Simulation summary

| Formula | Symmetry | Method | Formation energy from the elements [eV per atom] | experimental value |
|---|---|---|---|---|
| Be6Ni6Hf | C2/m | r2SCAN meta-GGA | -0.3 | - |
| AlFe2Si | Fm-3m | r2SCAN meta-GGA | -0.2 | - |
| NbTaRb2O6 | P4mm | r2SCAN meta-GGA | -2.8 | - |
| Sn7Al3 | C2/m | r2SCAN meta-GGA | 0.1 | - |
| BiLiPoI2 | P63mc | optB86b-vdW | -0.7 | - |
| cesium tetraiodogallate | Pnma | HSEsol | -1.0 | - |
| Cu3KS3 | C2/m | r2SCAN+rVV10 | -0.5 | - |
| K2NiF4-type caesium tetrachlorocadmate | - | r2SCAN+rVV10 | -2.0 | formation enthalpy -1.963 eV/atom (powder, 298.1 K, solution calorimetry) |
| Tl3Pa | Pm-3m | r2SCAN meta-GGA | 0.0 | - |
| GaZrPt2 | P63/mmc | DFT (PBE) | -1.0 | - |
| PdFeGe2 | P21/m | r2SCAN meta-GGA | -0.2 | - |
| AlRe5HfLu2 | P-3m1 | r2SCAN meta-GGA | -0.4 | - |
| BaZn3Ge | I4mm | r2SCAN meta-GGA | -0.4 | - |
| Sn2TlCsSe6 | P1 | r2SCAN+rVV10 | -0.6 | - |
| barium difluoride | P63/mmc | r2SCAN+rVV10 | -4.2 | BaF2 (Fm-3m): formation enthalpy -4.1703 eV/atom (298 K) |
| CsAuS3 | C2/c | r2SCAN+rVV10 | -0.6 | - |